{"compound": "4H-SiC", "space_group": "P6₃mc, No. 186", "system": "+1% biaxial strain in the (0001) plane", "experiment": "unstrained SiC (4H, P63mc): band gap = 3.2 eV (300 K)", "method": "HSE06@PBE", "calculated band gap Eg [eV]": 3.2}
{"compound": "NbLaBa₂O₆", "space_group": "C2/m, No. 12", "system": "-1% biaxial strain in the (100) plane", "method": "PBEsol", "cell length a [Å]": 10.47, "unit-cell edge length b [Å]": 5.994, "c lattice constant [Å]": 6.083, "theoretical density [g/cc]": 6.359, "mean distance to the closest neighbouring atom [Å]": 2.164, "shortest bond length from La to its first coordination sphere [Å]": 2.341}
{"compound": "ordered In₀.₅Al₀.₅N", "space_group": "Cm, No. 8", "system": "+1.6% biaxial strain in the (001) plane, other dimensions held", "method": "PBEsol", "me* [m₀]": 0.14}
{"compound": "fluorite HfH₂", "method": "PW91", "remark": "doubtful: the average over energy may be far from the value at the Fermi level itself, and can even change the other way", "electronic DOS in a window of about ±0.2 eV centered on the Fermi energy [states/eV per atom]": 0.415}
{"compound": "NiFe", "space_group": "Pm-3m, No. 221", "experiment": "Fe0.5Ni0.5 (alloy, Fm-3m): saturation moment per atom = 1.69 μB (experimental value quoted from Swartzendruber et al.)", "method": "PBEsol", "net magnetization [μB per atom]": 1.7}
{"compound": "MnP-type FeAs", "space_group": "Pnma, No. 62", "experiment": "ordered moment = 0.5 μB (MnP type, for Fe, double-helical spin order)", "method": "r²SCAN", "maximum atom-resolved spin moment [μB]": 1.892}
{"compound": "β-pyrochlore Os₂CsO₆", "system": "at 9 GPa", "method": "PBEsol", "electronic DOS in a window of about ±0.4 eV centered on the Fermi energy [states/eV per atom]": 0.556}
{"compound": "ordered CdS₀.₅Te₀.₅", "space_group": "P3m1, No. 156", "method": "Stillinger-Weber (force field)", "V/N [Å3/atom]": 29}